Within PET-OMat-S (machine-learned potential), PbSi4C4Sn (space group P3m1) is found to have a lowest optical phonon at the zone centre (negative if imaginary) of 19.10 cm⁻¹.
Within DFT-PBE, gamma′-Fe2Ni2N (+2.4% equibiaxial strain in (001)) is found to have a lattice constant a of 3.844 Å, a lattice constant c of 3.742 Å, a density of 7.302 g/cm³, a mean distance to the nearest neighbour of 2.054 Å, a shortest distance from Fe to its first shell of neighbours of 1.871 Å and a longest distance from Fe to its first shell of neighbours of 2.718 Å.
BaCaNb2O6 (space group P4mm) was studied in MACE-MPA-0 (machine-learned potential), where its elastic constant C44 equals 41.68 GPa, its Poisson's ratio (Hill average) equals 0.309, its longitudinal speed of sound in a polycrystal equals 6.499 km/s, its transverse speed of sound in a polycrystal equals 3.416 km/s and its elastic Debye temperature equals 473.5 K.
Within PET-OMAD-S (machine-learned potential), YSc2In2N5 (space group R3m) (-0.75% uniaxial deformation along [11-20]) is found to have an energy relative to the unstrained cell of 0.639 meV/atom and a uniaxial stress, positive in tension of -2.198 GPa.
Within rigid-ion Morse (force field), cubic BaTiO3 (-2% equibiaxial strain in (001)) (remark: without LO-TO splitting) is found to have a top optical phonon of 669 cm-1. Experimentally, unstrained BaTiO3 (P4mm) has a highest zone-centre phonon of 519 cm⁻¹ (polycrystal, Raman).
YMoSe3 (space group P3m1) (+1.2% equibiaxial strain in (0001)) was studied in PBE+D3(BJ), where its lattice constant a equals 3.992 Å, its lattice constant c equals 9.439 Å, its density equals 5.376 g/cm³, its mean distance to the nearest neighbour equals 2.560 Å, its shortest distance from Mo to its first shell of neighbours equals 2.423 Å and its longest distance from Mo to its first shell of neighbours equals 2.467 Å.
Within PET-OMat-S (machine-learned potential), Sr2FeOsO6 (space group Fm-3m) (remark: without LO-TO splitting) is found to have a top optical phonon of 784 cm-1.
AgGaTe2 (space group I-42d) was studied in mBJ, where its calculated smallest direct gap equals 1.165 eV. As measured, it has a band gap of 1.32 eV.
A sheet of PtSTe was studied in DFT-PBEsol (remark: doubtful), where its height between the outermost atoms equals 3.035 Å and its lattice constant a equals 3.562 Å.
Ag3In3Sn2 (space group Pmm2) (at 4 GPa) was studied in DFT-PBE, where its volume equals 22 Å³/atom.
Within DFT-PBE, AgLaO2 (space group I41/amd) is found to have an energy of formation of -2.1 eV/atom.
ScTaIn2As2 (space group F222) was studied in DFT-PBEsol, where its density of states within about 0.2 eV of the Fermi level equals 0.472 states/eV per atom.
Within PET-MAD-S 1.6 (machine-learned potential), ordered Mg0.5Hg0.5S (space group P4/mmm) is found to have a volume of 20 Å³/atom.
BaGdSi4 (space group Immm) (+1% equibiaxial strain in (010)) was studied in SevenNet-0 (machine-learned potential), where its volume equals 23 Å³/atom.
Within DFT (r2SCAN), NiAgIr2 (space group P4mm) is found to have an energy of formation of 0.2 eV/atom.
Within DFT-PBE, ordered BaZr0.5Ti0.5O3 (space group Fm-3m) (remark: doubtful: it includes the strain energy of another functional's geometry) is found to have an energy of formation of -3.2 eV/atom.
Within WC, ordered Hf0.25Zr0.75O2 (space group Amm2) is found to have a calculated band gap of 4.1 eV.
Within DFT-PBE, SnPb3Ge4 (space group Pmm2) is found to have a density of states within about 0.2 eV of the Fermi level of 0.149 states/eV per atom.
Within vdW-DF-C09, a freestanding sheet of ZnI2 is found to have a calculated band gap of 2.9 eV.
Within DFT (r2SCAN), Sc3InAl2N6 (space group C2) (under uniaxial strain of -3% in the [001] direction, other dimensions fixed) is found to have a mean distance to the nearest neighbour of 2.100 Å, a shortest distance from Al to its first shell of neighbours of 2.032 Å and a longest distance from Al to its first shell of neighbours of 2.129 Å.
Within MACE-MPA-0 (machine-learned potential), β-Sn3N4 (space group P63/m) is found to have a lowest optical phonon at the zone centre (negative if imaginary) of -47.72 cm⁻¹.
Within PBE+U, BaYCr3O7 (space group Cmm2) is found to have a lattice constant a of 10.92 Å, a lattice constant b of 11.52 Å and a lattice constant c of 5.618 Å.
TiMo (space group Cmmm) ((001) plane strained biaxially by +1%, remaining dimensions unchanged) was studied in DFT-PBE, where its density of states within about 0.2 eV of the Fermi level equals 1.216 states/eV per atom, its mean Fermi velocity equals 4.357 10⁵ m/s, its energy relative to the unstrained cell equals 3.106 meV/atom and its mean in-plane stress, positive in tension equals 3.715 GPa.
Within DFT-PBEsol, Ga3P2N (space group Cc) (+1% uniaxial strain along [100]) is found to have a mean electron mass of 0.11 m_e.
Within DFT-PBE, InGaPAs (space group Pmm2) is found to have a volume of 25 Å³/atom.
ordered Hf0.25Zr0.25Ti0.5O2 (space group C222) (-3% uniaxial deformation along [010]) was studied in DFT (r2SCAN), where its mean electron mass equals 0.78 m_e.
Within DFT (r2SCAN), ordered AgInTe0.5Se1.5 (space group Fmm2) is found to have a shear modulus (Hill average) of 13.75 GPa, a Young's modulus (Hill average) of 37.67 GPa, a Poisson's ratio (Hill average) of 0.370, a longitudinal speed of sound in a polycrystal of 3.417 km/s, a transverse speed of sound in a polycrystal of 1.551 km/s and an elastic Debye temperature of 168.6 K.
hcp Ir (space group P63/mmc) (-1% biaxial strain in the (0001) plane) was studied in DFT (r2SCAN), where its volume equals 14 Å³/atom. Experiment gives unstrained Ir (Fm-3m) a volume of 14.15 Å³/atom (diffraction).
Within DFT-PBE, CaFCl (space group P63/mmc) is found to have a mean electron mass of 0.56 m_e.
Within DFT-PBE, ordered AlP0.5As0.5 (space group R3m) (remark: doubtful: it includes the strain energy of another functional's geometry) is found to have an energy of formation of -0.6 eV/atom.
Within DFT (r2SCAN), ordered Si0.5Sn0.5 (space group P63mc) is found to have a shear modulus (Hill average) of 42.36 GPa, a Young's modulus (Hill average) of 103.9 GPa, an energy relative to the P3m1 structure of 33.02 meV/atom, a Poisson's ratio (Hill average) of 0.227 and a Vickers hardness (empirical estimate) of 6.397 GPa.
A freestanding sheet of SnTaVS6 was studied in DFT (LDA), where its work function equals 5.7 eV.